Calculated properties

Compound & Space group & Case & Theory & Remark & Result \\
\hline
CuAu4 & No. 166 & - & DFT-r2SCAN & - & incompressibility 153 GPa \\
Na2Tb3Mg2B4 & No. 164 & - & r2SCAN+rVV10 & 4f moments left out & net magnetization 0.00 μB per atom \\
LaNi2H6 & No. 191 & - & DFT-r2SCAN & - & incompressibility 101 GPa \\
ScZrN2 & No. 129 & - & DFT-r2SCAN & - & volume 11.7 Å3/atom \\
MnFeCo6 & Amm2 & dilute Cu solute & DFT-r2SCAN & - & enthalpy of solution of Cu 0.32 eV; copper solution energy E_sol at saturation 0.32 eV; Cu solute misfit volume ΔV -0.1 Å3; enthalpy of solution at saturation relative to that from the pure element 0.00 eV \\
PtSbSe2S2 & No. 156 & - & r2SCAN+rVV10 & - & net magnetization 0.00 μB per atom \\
TaRu3C & No. 221 & compare: mixture & DFT (LDA) & - & volume V calculated within the local density approximation (LDA) 12.64 Å3/atom; energy of formation ΔEf (DFT-LDA) -0.089 eV atom⁻¹ \\
Cs6Tl2YTe4F23 & C2/m & - & G0W0 from r2SCAN & - & quasi-particle gap from single-shot GW 5.39 eV \\
Ni3Pt(0 0 1) & No. 10 & slab: large & learned potential, on a structure that it relaxed and DFT didn't & - & machine-learning force field (MLFF) adsorption energy ΔE_ads of O at a geometry relaxed only with the MLFF 1.19 eV \\
HgW4S8 & R-3m & - & DFT-r2SCAN & - & E_f -0.83 eV atom⁻¹ \\
Ba2Sr2Be2(CN2)3N2 & P4/mbm & - & PBEsol ΔSCF, scaled to measurement & - & estimated position of the lowest-energy 4f–5d absorption of trivalent cerium 2.62 eV \\
Cu3NbO4 & No. 197 & - & r2SCAN+U & - & incompressibility 75 GPa \\